First-principles data

PBE run on Si5C (space group C2/m), neutral Va_Si center (site 3 of 5), 24-atom cell, C-rich growth conditions finished: formation energy = 2.68 eV
PBE run on WVSe2S2, ultrathin sheet (remark: doubtful: it includes the strain energy of another functional's geometry) finished: energy of mixing from WVS4 and WVSe4 as such sheets = -3.318 meV/atom
r2SCAN run on Hf3ZrN4 (space group Pm-3m), C_N center (next to 6 Hf), 1 out of 16 finished: density of states within about 0.4 eV of the Fermi level = 0.284 states/eV per atom
revPBE+D3(BJ) run on In4AlGaP4As2 (space group Cm) finished: formation energy = -0.24 eV per atom
PBEsol run on ZnCdHfSnO6 (space group R3) finished: formation energy = -2.08 eV per atom
LDA run on Sc2PBr3 (space group P4/mmm) finished: formation energy = -1.61 eV per atom
HSE06 run on (001)-oriented RbBiO2 surface (space group C2/c), 12.6 Å thick layer finished: electron affinity = 1.89 eV
GFN1-xTB (tight binding) run on LiTi2S4 (space group Fd-3m), neutral Ti-on-Li antisite, 28-atom cell finished: density of states within about 0.4 eV of the Fermi level = 1.285 states/eV per atom
LDA run on (001)-oriented Pb3S2Se surface (space group Immm), 19.0 Å thick layer (remark: doubtful: it includes the strain energy of another functional's geometry) finished: surface energy = 0.69 J/m²
PBE+D3(BJ) run on Sn2S3Se (space group C2/m) (remark: doubtful) finished: mean electron effective mass = 0.45 electron masses
r2SCAN run on (100)-oriented VReSi4 surface (space group C2/m), 15.4 Å thick layer finished: density of states within about 0.2 eV of the Fermi level = 0.359 states/eV per atom
r2SCAN run on TiMo, (010)-oriented film, film thickness ~12 Å, {110}-oriented with respect to the parent cubic axes, Al in place of the outermost Ti finished: work function = 4.51 eV
rigid-ion Morse (force field) run on SnGe2O6 (space group C2) finished: bulk modulus = 10 GPa
PBE run on (110)-oriented Li2ScAg2 surface (space group C2/m), 10.4 Å thick layer finished: work function = 2.75 eV
EAM (force field) run on alpha-Co (space group P63/mmc) finished: volume = 11.1 Å³ per atom [experiment: volume = 11.08 Å³/atom (diffraction)]
PBEsol run on TiV3O8 (space group P2/m), Sc_V center (site 2 of 2), dopant: Sc, 8.33% finished: lattice constant a = 4.560 Å, lattice constant b = 2.865 Å, lattice constant c = 9.136 Å, mean distance from the doped site to its 6 nearest neighbours = 2.064 Å, change in volume per atom = 1.335 %